Computed values

CaNbO2N (I212121)
functional: r2SCAN+rVV10
mean atomic volume: 12.3 Å³/atom

RuLi<sub>3</sub>O<sub>4</sub> (P4<sub>1</sub>22)
functional: r2SCAN
mean atomic volume: 8.9 Å³/atom
lab value: RuLi3O4 (P2/c): volume = 8.96 Å³/atom (293 K, diffraction)